* double perovskite TiZnLa2O6: HSEsol computed direct band gap 4.71 eV, computed band gap with SOC 4.71 eV, volumetric mass density 6.74 g/cm^3, energy relative to competing phases -4 meV/atom [observed: band gap = 3.9 eV (powder, diffuse reflectance)]
* SnTi2 in P-62m: r²SCANh volumetric mass density 6.25 g/cm^3, energy relative to competing phases 106 meV/atom
* Hf16Sc7AgN16 in Fmmm: GGA-PBEsol average volume per atom 13.8 Å^3/atom
* Ag2ZnIn2S5 in Cm, interstitial Al: a hydrogen-like model (on r²SCAN's band mass) (remark: a hydrogen-like estimate) donor depth below E_c 0.02 eV, deepest defect level measured from the nearest band edge 0.21 eV
* D03 WTa3: revTPSS volumetric mass density 17.72 g/cm^3, DOS(E_F) 0.98 per eV per atom
* Mn16TiSi15O48 in P1: PBE0 (remark: the magnetic order is undecided) net magnetization 0.00 μB per atom
* BiInPt2 in P-6m2, (11-20)-oriented surface, slab: large: r²SCAN E_ads(O) from r2SCAN 1.304 eV
* Ru4Co3 in R-3m: r²SCAN average energy of a set of vacancies 2.04 eV
* Mo3P in I-42m: r²SCAN net magnetization 0.00 μB per atom
* In2Cu2SeS3 in C2, substitutional Cd impurity at the In site: the study of a defect (r²SCAN, against HSE06's band edges) formation energy of the defect with the Fermi level at mid-gap, under growth conditions that favour it 0.36 eV
* Ni7Na2O14 in P-1: r²SCAN+U modulus of elasticity in shear 40 GPa, Young's modulus 100 GPa
* schreibersite (Fe3P): r²SCAN average volume per atom 11.3 Å^3/atom